Calculations on Tm<sub>3</sub>N<sub>2</sub> (P-3m1, no. 164) with r²SCAN+D4 yield a density of 10.51 g/cm³, an E<sub>hull</sub> (compound itself excluded from the hull) of 48 meV per atom and a density of states at the Fermi level of 0.28 per eV per atom. Calculations on selenium-site arsenic in RbYSe<sub>2</sub> (R-3m, no. 166) with the study of a defect (r²SCAN+rVV10, against HSE06's band edges, with one trapped carrier's self-interaction removed) yield a classical carrier capture barrier ΔE<sub>b</sub> of 0.76 eV, a photon energy at the acceptor emission maximum of 1.16 eV and a formation energy of the defect with the Fermi level at mid-gap, under growth conditions that favour it of 0.92 eV. Calculations on a hcp hafnium(0001) slab (P6<sub>3</sub>/mmc, no. 194) with DFT-r2SCAN yield a r2SCAN E<sub>ads</sub>(H<sub>2</sub>O, molecular) of -0.77 eV. Calculations on alpha-Al2O3 (R-3c) with RPA on RPBE's orbitals, for r²SCAN's lowest face yield a surface formation energy calculated within the random-phase approximation (RPA) of 1.94 J/m2. Calculations on the (110) surface of ZrMoN (P4/nmm) with DFT (LDA) yield a vacuum work function of 3.96 eV. Calculations on calcite-type vanadium borate (R-3c, no. 167) (ion: H, by: interstitial, directions: 1) with a learned potential (on structures that it relaxed and DFT didn't) yield a MLFF-predicted migration energy E<sub>m</sub> of H_i along the easiest route of 0.878 eV. Calculations on half-Heusler TbNiSb (F-43m, no. 216) with DFT-r2SCAN (remark: 4f moments left out) yield a net magnetization of 0.00 μ_B/atom. Calculations on α-SrSiO3 (C2/c) with DFT-r2SCAN yield a STH level depth of 2.38 eV and a hole self-trapping energy of 0.904 eV. With DFT-r2SCAN, we obtain for a La<sub>2</sub>IrCu<sub>3</sub>(21-31) slab (R-3m, no. 166) a surface energy per unit area of 0.94 J/m2. With DFT-r2SCAN, we obtain for the (100) surface of La3Au3Sb4 (I-43d) a surface energy per unit area of 0.97 J/m2. Calculations on CuAu (Imma, no. 74) with revTPSS yield an average volume per atom of 14.2 Å³/atom. Experiment gives CuAu (Imma) a volume of 14.44 Å³/atom (diffraction). With DFT-r2SCAN, we obtain for a LaGd<sub>2</sub>Ni<sub>9</sub>(01-12) slab (R-3m, no. 166) a surface energy per unit area of 1.70 J/m2. With HSE06+D3, we obtain for CuAuInAlTe<sub>4</sub> (I-4, no. 82) a net magnetization of 0.00 μ_B/atom. With DFT-r2SCAN, we obtain for MnZnSb (P2<sub>1</sub>/m, no. 11) a calculated E<sub>g</sub> of 0.00 eV. Calculations on Ti<sub>6</sub>C<sub>5</sub> (C2/m, no. 12) with DFT (LDA) yield a shear modulus μ of 179 GPa and a tensile modulus of 427 GPa. Calculations on C15 HfW2 (Fd-3m) with DFT-r2SCAN yield a density of 16.69 g/cm³, an E<sub>hull</sub> (compound itself excluded from the hull) of -170 meV per atom, a cohesive energy E<sub>c</sub> of 7.64 eV/atom and a density of states at the Fermi level of 0.36 per eV per atom. Experimentally, it has a density of 17.03 g/cm³ (Cu2Mg type).